Calculated properties

argentic oxide [P42/mmc] | DFT (PBEsol) | electronic density of states near the Fermi level (within about 0.4 eV) 0.483 states/eV per atom | isotropic shear modulus μ (Hill approximation) 10.58 GPa | modulus of elasticity (Hill average) 30.85 GPa | elastic tensor component C11 143.4 GPa | elastic tensor component C12 87.06 GPa | elastic tensor component C13 119.9 GPa
MoReS2Te2 [Imm2], neutral molybdenum monovacancy (V_Mo), calculated in a cell of 24 atoms | r2SCAN meta-GGA | average outward breathing displacement of the defect's nearest neighbours -0.079 Å | maximum change in position of a host atom 0.288 Å
strontium iridium indium oxide Sr2IrInO6 [C2/m] | r2SCAN meta-GGA | lattice parameter a 9.819 Å | b lattice parameter 5.651 Å | c-axis lattice parameter 5.778 Å
HfTaNbWC4 [Cm] | vdW-DF2 | volume 11.9 Å³ per atom
GaBP2 [Pm], neutral Ga interstitial, 24-atom cell, from the pure elements | HSE06 hybrid DFT (remark: doubtful: it includes the strain energy of another functional's geometry) | E_form 4.83 eV
AcZnAsO [P4/nmm] | HSE06 hybrid DFT | E_f -2.02 eV atom⁻¹
NiPt [P2/m] | BEEF-vdW | magnetic moment 0.51 μ_B/atom; vs lab value: Ni0.5Pt0.5 (alloy, Fm-3m): saturation moment per atom 0.22 μB (average moment per atom)
sodium metagermanate [Cm], neutral sodium monovacancy (V_Na), calculated in a cell of 36 atoms | DFT (PBEsol) (remark: doubtful: it relaxed to a cell whose proportions differ from the given one's by over 8%) | net spin magnetisation per cell 1 Bohr magnetons | largest on-site spin moment 0.150 Bohr magnetons